{"formula": "tetragonal SrRh₄Si₃", "sg": "P4/mmm", "xc": "DFT (r2SCAN)", "interband imaginary permittivity ε″ at 3 eV": 11, "interband imaginary permittivity ε″ at 5 eV": 7.6}
{"formula": "orthorhombic N₂H₉InP₂O₈", "sg": "Fdd2", "xc": "DFT (r2SCAN)", "volume per atom [Å³/atom]": 8.9, "expt.": "volume = 8.87 Å³/atom (295 K, diffraction)"}
{"formula": "trigonal TlYGeBr₆", "sg": "P312", "xc": "r²SCAN+rVV10", "calculated Eg^dir [eV]": 3.66, "calculated fundamental gap including spin–orbit effects [eV]": 3.18}
{"formula": "Nd2AuP3", "sg": "Pnma", "xc": "DFT (r2SCAN)", "K0 [GPa]": 79}
{"formula": "hexagonal Hf₃B₂Bi", "sg": "P6₃/mmc", "xc": "DFT (r2SCAN)", "average Bader volume per Hf atom [Å3]": 13.9, "average Bader volume per B atom [Å3]": 16.6, "average Bader volume per Bi atom [Å3]": 30.5}
{"formula": "orthorhombic Pb₂NiUS₅", "sg": "Cmc2₁", "xc": "DFT (r2SCAN)", "spin polarization at the Fermi level [%]": -100}
{"formula": "monoclinic MgGa₂Al₂", "sg": "C2/c", "xc": "DFT (r2SCAN)", "plasma frequency [eV]": 7.86, "√⟨v_F²⟩ [×10⁵ m/s]": 11.2, "interconnect figure of merit ρλ [×10⁻¹⁶ Ω m²]": 9.32, "minimum plasma energy ħω_p [eV]": 7.21, "largest intraband plasma frequency [eV]": 8.41, "ρλ product along the best axis [×10⁻¹⁶ Ω m²]": 8.25}
{"formula": "Ba4AuTe3", "sg": "Pmmm", "xc": "r²SCAN+rVV10", "formation energy [eV/atom]": -1.68}
{"formula": "monoclinic KCoVCl₆", "sg": "C2", "xc": "r²SCAN+U+rVV10", "spin splitting between the valence band edges [eV]": 0.54, "opposite-spin conduction band edge above the CBM [eV]": 1.22}
{"formula": "monoclinic MgZrAu₄", "sg": "C2/m", "xc": "DFT (r2SCAN)", "volume per atom [Å³/atom]": 18.2}
{"formula": "orthorhombic CuAg₂Ga₈", "sg": "Immm", "xc": "DFT (r2SCAN)", "Cu–Ga nearest-neighbor distance [Å]": 2.48, "minimum Ga–Ga interatomic distance [Å]": 2.63, "Ag–Ga nearest-neighbor distance [Å]": 2.71}
{"formula": "Li3GeF7", "sg": "Cm", "xc": "DFT (r2SCAN)", "electron DOS mass mde [m_e]": 0.87, "effective density of states at the conduction band edge at 300 K [cm^-3]": 2e+19, "splitting between the lowest and second-lowest conduction bands [eV]": 3.61, "hole density-of-states effective mass [m_e]": 38, "VB effective density of states at 300 K [cm^-3]": 5.9e+21, "splitting of the top two valence bands [eV]": 0.29}